Calculated properties

crystal & symmetry & expt. & method & result \\
\hline
Sr₅Si₃ & I4/mcm & formation enthalpy -350 kJ/mol, or -0.454 eV/atom (powder, 298 K, Knudsen effusion mass spectrometry and weight loss) & DFT-PBE & E_form -0.4 eV atom⁻¹ \\
La5LuO9 & P3m1 & - & PET-OMat-S (machine-learned potential) & cell volume per atom 16 Å³/atom \\
wurtzite AlSb & - & AlSb (F-43m): volume 28.86 Å³/atom (diffraction) & PET-MAD-S 1.6+D3(BJ) (machine-learned potential) & cell volume per atom 29 Å³/atom \\
ZrS₂ & I4₁/amd & ZrS2 (P-3m1): band gap 1.82 eV & HSE06@PBE & theoretical band gap Eg 1.2 eV \\